DFT results

We ran PET-OMAD-S (machine-learned potential) on dolomite CaMgC₂O₆ (uniaxial [11-20] strain of +0.8%) and found that its volume is 11 Å³/atom. In experiments on unstrained CaMgC2O6 (R-3), the volume is 10.67 Å³/atom (297 K, diffraction).
We ran MACE-MPA-0 (machine-learned potential) on Ti2Nb2C3 (space group R-3m) and found that its lowest optical phonon at the zone centre (negative if imaginary) is 81.43 cm⁻¹.
We ran PET-OMAD-S (machine-learned potential) on NbVO₅ (space group Cc) (uniaxially strained by +3% along [010], zero transverse strain) and found that its energy relative to the unstrained cell is 5.487 meV/atom and its uniaxial stress, positive in tension is 5.107 GPa.
When Si₃Nb₄N₇ (space group R-3m) (at p = 6 GPa) is calculated with r2SCAN, the lattice constant a is 2.881 Å, the lattice constant c is 56.39 Å, the density is 6.809 g/cm³, the mean distance to the nearest neighbour is 2.019 Å and the mean distance from the Si site to its 6 nearest neighbours is 1.998 Å.
We ran r2SCAN on Cd₂CoC₁₀N₄O₈H₁₄Cl₄ (space group P-1) and found that its magnetic moment is 0.1 μB/atom.
We ran rVV10 on Ir₂PtPd (space group P4/mmm) and found that its elastic Debye temperature is 332.1 K.
We ran r2SCAN on NbAu₄ (space group I4/m) and found that its elastic constant C33 is 204.4 GPa, its elastic constant C44 is 29.31 GPa, its Poisson's ratio (Hill average) is 0.434, its longitudinal speed of sound in a polycrystal is 3.502 km/s, its transverse speed of sound in a polycrystal is 1.199 km/s and its elastic Debye temperature is 156.7 K.
We ran r2SCAN on U₂Rh₂Sn (space group P4/mbm) ((001) biaxial strain, ε = +1.5%) and found that its density of states within about 0.2 eV of the Fermi level is 1.281 states/eV per atom, its spin polarisation near the Fermi level is 48.23 % and its largest spin moment on one atom is 1.799 μB. Experimentally, unstrained U2Rh2Sn (P4/mbm) has an ordered moment of 0.5 μB (single crystal, for U, single-crystal neutron diffraction).
When MgTe (space group P4₂/mnm) (uniaxial [100] strain of +1%) is calculated with vdW-DF-C09, the calculated smallest direct gap is 2.511 eV. In experiments on unstrained MgTe (F-43m), the band gap is 3.5 eV (quoted in the Experimental column of Table 1).
When Cu₃Co₄Si (space group I4/mmm) is calculated with optPBE-vdW, the density of states within about 0.2 eV of the Fermi level is 1.150 states/eV per atom, the spin polarisation near the Fermi level is -64.90 % and the largest spin moment on one atom is 0.840 μB.
We ran PBEsol on RuAsSe (space group P2₁) ((001) biaxial strain, ε = +3%) and found that its volume is 18 Å³/atom.
When Mn₂Ag₅Ga (space group P2/m) is calculated with PBEsol, the density of states within about 0.4 eV of the Fermi level is 0.548 states/eV per atom and the largest spin moment on one atom is 3.904 μB.
We ran TM on HfZr₂N (space group Immm) ((001) plane strained biaxially by +1.5%, remaining dimensions unchanged) and found that its density of states within about 0.2 eV of the Fermi level is 0.526 states/eV per atom and its mean Fermi velocity is 3.757 10⁵ m/s.
We ran HSEsol on LuZrSi₂ (space group Amm2) (at the lattice parameters of YLuSi₂) (remark: doubtful: differences from other cells or methods may come from unequal k-meshes, smearings or other settings) and found that its density of states within about 0.2 eV of the Fermi level is 0.360 states/eV per atom.
We ran MS0 on Mn₂Zr₂CGe₂ (space group I4/mmm) and found that its density of states within about 0.2 eV of the Fermi level is 0.548 states/eV per atom, its spin polarisation near the Fermi level is -10.50 % and its largest spin moment on one atom is 2.719 μB.
When brownmillerite Ba₂In₂O₅ ((001) plane strained biaxially by +1%, remaining dimensions unchanged) is calculated with PBEsol, the electron effective mass is 0.24 m_e.
When MnBr₂ (space group P4/nbm) is calculated with r2SCAN, the hole mass (harmonic mean over directions) is 1.622 m_e and the largest spin moment on one atom is 4.556 μB. Experimentally, MnBr2 (CdI2 type, P-3m1) has an ordered moment of 5 μB (for Mn).
We ran MS2 on LiGeBiS₃ (space group P3m1) and found that its calculated band gap is 1.2 eV.
We ran PBEsol on Li₂BaSiO₄ (space group I-42m) and found that its median energy of the optical transitions is 10.38 eV.
We ran HSE06 on Ba2TeSe2 (space group I4/mmm) and found that its volume is 35 Å³/atom.
When BaSrZr₂O₆ (space group Imm2) is calculated with PBE0@PBE, the calculated smallest direct gap is 6.133 eV.
When ZrNbSi₄C₆ (space group Pmm2) is calculated with MACE-MPA-0 (machine-learned potential), the volume is 12 Å³/atom.
We ran r2SCAN on Ga₇AlTe₃Se₅ (space group P3m1) (remark: doubtful: it includes the strain energy of another functional's geometry) and found that its formation energy is -0.6 eV/atom.
We ran PBEsol on Co₅Al (space group P-62m) ((0001) biaxial strain, ε = +2%) and found that its magnetic moment is 1.1 μB/atom.
We ran LDA on Ni5GaP (space group P4/mmm) (-2% biaxial strain in the (100) plane) and found that its calculated band gap is 0.0 eV.
When C₁₄H₁₀N₄O₄ (space group P-1) (uniaxial [100] strain of -1.6%) is calculated with LDA, the calculated band gap is 2.3 eV.
We ran r2SCAN on LaRuIrAsP (space group C222) and found that its formation energy is -1.0 eV/atom.
When YBr₃ (space group P6₃/m) (at the lattice parameters of CeBr₃) is calculated with MS0, the hole mass (harmonic mean over directions) is 1.893 m_e.
We ran LDA on SbSe₂ (space group Pa-3) and found that its density of states within about 0.4 eV of the Fermi level is 0.777 states/eV per atom.
When CdNbPt₂ (space group P4/mmm) (at the lattice parameters of MgNbPt₂) is calculated with SCAN+rVV10 (remark: doubtful), the mean Fermi velocity is 6.484 10⁵ m/s.
We ran HSE06 on HfWO5 (space group C2/m) (Cm order with 71% unlike pairs) and found that its calculated band gap is 3.3 eV.
When ScAuGa (space group C2/m) is calculated with r2SCAN, the density is 9.370 g/cm³, the mean distance to the nearest neighbour is 2.644 Å, the lattice constant a is 10.07 Å, the lattice constant b is 4.355 Å, the lattice constant c is 6.664 Å and the β of the conventional cell is 130.9 °.